When FeAlSi in Fddd is calculated with r²SCAN, the net spin moment is 0.47 μ_B/atom.
We ran PBEsol+DMFT at 600 K with a fixed double counting on WMo in Fd-3m and found that its magnetic-ion PDOS normalized to the total DOS at the poorer DMFT gap edge (0 when the gap is absent or determined by a wide band) is 0.00 %.
When the (21-31) surface plane of Sc3AlO6 in R-3 is calculated with GGA-PBEsol, the surface energy γ is 1.42 J m-2.
When FeAu in P4/mmm is calculated with r²SCAN, the bulk modulus is 159 GPa.
We ran r2SCAN+U on ZnCoFe4O8 in R3m and found that its bulk modulus is 188 GPa.
Measurements on FeCrO3 (R-3c) find a density of 5 g/cm³. When FeCrO3 in R3c is calculated with r²SCAN, the density ρ is 5.29 g cm⁻³, the formation energy ΔEcp relative to the most competing phases is 11 meV atom⁻¹ and the E_coh is 5.39 eV atom⁻¹.
We ran r²SCAN on MnGa3 in P42/mnm and found that its site magnetic moment (max.) is 2.08 Bohr magnetons, its Js is 0.00 T, its modulus of the electron spin polarization P(EF) is 0.00 % and its FM stabilisation energy against the most favourable competing order is -39.5 meV per magnetic atom.
When Sr3GeN3 in R-3 is calculated with HSE, the computed min. direct gap is 1.17 eV.
We ran r2SCAN+rVV10 on ilmenite-type CuVO3 in R-3 and found that its density ρ is 5.53 g cm⁻³, its formation energy ΔEcp relative to the most competing phases is -21 meV atom⁻¹ and its E_coh is 5.49 eV atom⁻¹.
We ran r2SCAN+U+rVV10 on Ti3SnO8 in P2 and found that its bulk modulus is 223 GPa.
In the lab, B2O3 (Cmc21) shows a bulk modulus of 169 GPa (powder, synchrotron X-ray diffraction in a diamond anvil cell). When β-boron oxide in Cmc21 is calculated with the RPA on the bulk modulus (on r2SCAN's orbitals), the RPA bulk modulus is 178.4 GPa.
When FeGa2Se4 in P-42m is calculated with r²SCAN, the enthalpy of formation is -0.62 eV atom⁻¹.
We ran r2SCAN+rVV10 on Fe3Ir8 in C2/m and found that its enthalpy of formation is -0.09 eV atom⁻¹.
We ran r²SCAN on NaSb3O4I2 in Amm2 and found that its enthalpy of formation is -1.25 eV atom⁻¹.
We ran r2SCAN+rVV10 on In2SnBi2 in C2/m and found that its enthalpy of formation is 0.09 eV atom⁻¹.
When Ca2Ir2Si in C2/c is calculated with r²SCAN, the bulk modulus is 106 GPa.
When ordered Sr0.5Ca0.5F2 in Cmc21 is calculated with r²SCAN, the enthalpy of formation is -4.12 eV atom⁻¹.
In the lab, FeSbS (P21/c) shows a density of 6.978 g/cm³ (gudmundite, 298 K, X-ray diffraction). When FeSbS in P21/c is calculated with r²SCAN, the density ρ is 7.05 g cm⁻³, the formation energy ΔEcp relative to the most competing phases is 114 meV atom⁻¹ and the E_coh is 3.64 eV atom⁻¹.
When Zr2N2Se in P63/mmc is calculated with r²SCAN, the modulus of elasticity in shear is 76 GPa and the tensile modulus is 197 GPa.
When the (210) surface of Zr2MoIn in Fm-3m is calculated with r²SCAN, the vacuum work function is 3.85 eV.
We ran r²SCAN on Ti3PtN in R-3c and found that its average volume per atom is 13.6 Å^3/atom.
When the (001) surface of Sc4CoNi2 in I4/mmm is calculated with r²SCAN, the surface energy γ is 1.00 J m-2.
We ran r2SCAN+U+rVV10 on Sr4Cu2O7 in P21/c and found that its density ρ is 5.50 g cm⁻³ and its formation energy ΔEcp relative to the most competing phases is -6 meV atom⁻¹.
We ran r²SCAN on AgGa3As2Se2 in P-4m2 and found that its average volume per atom is 23.9 Å^3/atom.
When MnCo2Al4 in I4/mmm is calculated with r²SCAN, the bulk modulus is 129 GPa.
We ran r²SCAN on Hf4NbSn3 in I4/mcm and found that its net spin moment is 0.00 μ_B/atom.
We ran r²SCAN on Th2MgB10 in Pbam (no spin) and found that its enthalpy of formation is -0.46 eV atom⁻¹.
When Th3Mg2Zn9 in Immm is calculated with r²SCAN, the average volume per atom is 19.5 Å^3/atom.
We ran r²SCAN on Mg4Rh3Au in I4/mmm and found that its density ρ is 8.22 g cm⁻³, its formation energy ΔEcp relative to the most competing phases is 1 meV atom⁻¹, its E_coh is 3.87 eV atom⁻¹ and its DOS at the Fermi level is 0.33 per eV per atom.
Experimentally, TiO2 (phase not stated) has a formation enthalpy of -918 kJ/mol, or -3.17 eV/atom (298 K). When titanium dioxide(B) in C2/m is calculated with HSE, the enthalpy of formation is -3.21 eV atom⁻¹.
When silver thioarsenate in Pmn21 is calculated with the Wannier-Mott model (on r2SCAN's masses and permittivity) (remark: by the Wannier-Mott model), the computed electron–hole binding energy counted in the optical gap E_opt is 0.04 eV.
When BaCaBiF7 in P21/c is calculated with r2SCAN+rVV10, the average volume per atom is 15.0 Å^3/atom.